Calculated properties

tetragonal In2SiSe (I-42d), (110) surface
functional: r²SCAN
IP: 5.14 eV

orthorhombic intermetallic SrAu3In3 (Pmmn), (121) surface
functional: r²SCAN
workfunction: 3.88 eV

orthorhombic BaIn2Te4 (barium indium telluride) (Cccm)
functional: r2SCAN+rVV10
formation enthalpy: -0.96 eV per atom

orthorhombic Sr3Fe2O5 (strontium iron oxide) (Immm)
functional: r2SCAN+U
calculated Eg^dir: 1.81 eV
calculated SOC-corrected band gap: 1.45 eV

LiCu2Sn (P63/mmc), (11-20) surface
functional: r²SCAN
specific surface energy: 0.93 J/m2

monoclinic Cd2Si2SbAs3 (C2), (210) surface
functional: r2SCAN+rVV10
specific surface energy: 0.74 J/m2

orthorhombic MgMoTeO6 (P21212)
functional: the RPA on parting layers (on PBEsol's orbitals, with r2SCAN+rVV10's spacing and relaxation)
ACFDT-RPA exfoliation energy E_exf: 23.8 meV Å⁻²

LaB12 (Fm-3m)
functional: r²SCAN
total magnetic moment per atom: 0.00 Bohr magnetons per atom

Ga3SiCN3 (Pmn21)
functional: r2SCAN+rVV10
B0: 208 GPa

Pd8Ge2As (C2/m)
functional: r²SCAN
total magnetic moment per atom: 0.00 Bohr magnetons per atom

monoclinic Dy2MgZrO6 (dysprosium magnesium zirconium oxide) (P21/c)
functional: r²SCAN
remark: 4f moments left out
total magnetic moment per atom: 0.00 Bohr magnetons per atom

orthorhombic CaIrO3 (calcium iridium oxide) (Cmcm), (001) surface, sites: 1
functional: RPA, on RPBE's structures
RPA adsorption energy of H: -1.33 eV
adsorption energy of CH3 in the random phase approximation: -0.37 eV
E_ads(H) − E_ads(CH3) (RPA): -0.95 eV

FeGa15Si16O48 (P31m)
functional: r²SCAN
D_calc: 4.20 g/cm^3
decomposition energy (negative if stable): 83 meV per atom
cohesive energy (E_coh): 5.67 eV per atom

monoclinic CuNb4Te2Se6 (C2/m)
functional: r2SCAN+rVV10
D_calc: 6.74 g/cm^3
decomposition energy (negative if stable): 42 meV per atom
cohesive energy (E_coh): 4.82 eV per atom
density of states at the Fermi energy: 0.46 per eV per atom

tetragonal SiS2 (I-42d), indium-for-silicon substitution
functional: the study of a defect (r2SCAN, against HSE06's band edges, with one trapped carrier's self-interaction removed)
defect formation energy (DFE) with EF at the center of the band gap, under defect-favoring growth conditions: 0.32 eV

rhombohedral Ti2CO (R-3m), (10-14) surface
functional: r²SCAN
workfunction: 2.71 eV

trigonal BiScTeO6 (P-31c)
functional: r2SCAN+rVV10
D_calc: 6.59 g/cm^3
decomposition energy (negative if stable): 33 meV per atom
cohesive energy (E_coh): 4.93 eV per atom

Sr2Hf7O16 (R-3)
functional: r²SCAN
formation enthalpy: -3.74 eV per atom

La2N (R-3m)
functional: r²SCAN
highest magnetic moment on any atom: 0.09 μ_B
magnetisation μ0M: 0.11 T
absolute spin polarisation at the Fermi level: 28 %

monoclinic Gd3BiO3 (gadolinium bismuth oxide) (C2/m)
functional: r²SCAN
D_calc: 8.81 g/cm^3
decomposition energy (negative if stable): 8 meV per atom
cohesive energy (E_coh): 6.23 eV per atom

monoclinic Mn3Ga2O8 (manganese gallium oxide) (C2/m)
functional: r²SCAN
highest magnetic moment on any atom: 3.20 μ_B
magnetisation μ0M: 0.00 T
E(lowest non-FM order) − E(FM): -27 meV per magnetic atom

beta-Ca2SiO4 (P21/c)
functional: r2SCAN+rVV10
D_calc: 3.37 g/cm^3
decomposition energy (negative if stable): -20 meV per atom
cohesive energy (E_coh): 6.32 eV per atom
lab value: density 3.2 g/cm³ (β)

rhombohedral Y6WO12 (yttrium tungsten oxide) (R-3)
functional: r2SCAN+rVV10
elongation of the Wulff polyhedron: 1
Wulff shape flatness: 1.13
area fraction of the dominant facet family in the Wulff shape: 61 %
average surface energy γ_avg of the Wulff particle: 1.201 J/m2
formation energy E_f of 5 nm NPs: -3.542 eV per atom
Wadell sphericity of the Wulff polyhedron: 0.86

La6Sn3O2 (I4/mmm)
functional: r2SCAN+rVV10
elongation of the Wulff polyhedron: 1
Wulff shape flatness: 1.326
area fraction of the dominant facet family in the Wulff shape: 33 %
average surface energy γ_avg of the Wulff particle: 0.88 J/m2
formation energy E_f of 5 nm NPs: -1.518 eV per atom
Wadell sphericity of the Wulff polyhedron: 0.92

rhombohedral Sc3InO6 (scandium indium oxide) (R-3)
functional: HSE
calculated Eg^dir: 5.88 eV

lautite (CuAsS) (Pnma), (100) surface
functional: GGA-PBEsol
specific surface energy: 0.49 J/m2

cubic intermetallic MnCo7 (Fm-3m)
functional: r²SCAN
mean E_vac for a set of vacancies: 1.78 eV

hexagonal V4GaC3 (vanadium gallium carbide) (P63/mmc), sulfur interstitial
functional: r²SCAN
binding energy of a single interstitial S atom: -2.67 eV
relaxation volume of one S interstitial: 16.7 Å³
change in total magnetization of the cell upon insertion of one S atom: 0.00 μ_B

tetragonal Nb4N3, neutral nitrogen-site vacancy, nitrogen-rich environment
functional: r²SCAN
energy of formation: 2.47 eV

fcc Mg, (111) surface
functional: r²SCAN
remark: on (111)
r2SCAN activation energy for H2 dissociation from the gas phase: 0.895 eV
DFT-r2SCAN energy of side-by-side H2 dissociation products: -0.19 eV
r2SCAN TS energy for H2 dissociation relative to the gas-phase molecule and clean surface: 0.90 eV

monoclinic Ag16Mg8Ga7SbF56 (C2/m)
functional: r²SCAN
total magnetic moment per atom: 0.00 Bohr magnetons per atom

cubic perovskite CsCdBr3
functional: HSE
calculated band-gap energy: 1.94 eV
lab value: CsCdBr3 (P63/mmc): optical gap 4.1 eV (experimental value quoted from earlier work)